Simulation summary

tin(II) oxide (Pmn21, no. 31), two-dimensional crystal, 1 layer thick / r2SCAN+rVV10 (remark: doubtful) / lattice constant b 3.959 Å
orthorhombic cobalt ditelluride (Pnnm, no. 58), substitutional nickel on the cobalt site (Ni_{Co}), doped with 25% nickel / GGA-PBE (remark: doubtful) / lattice constant b 6.334 Å
Se2S (C2, no. 5) / PBE+D3(BJ) (remark: doubtful) / lattice constant b 4.196 Å
β-AuSe (C2/m) / PBE+D3(BJ) / lattice constant b 3.745 Å [experimental value: b = 3.668 Å (powder X-ray diffraction, on the paper's own axes)]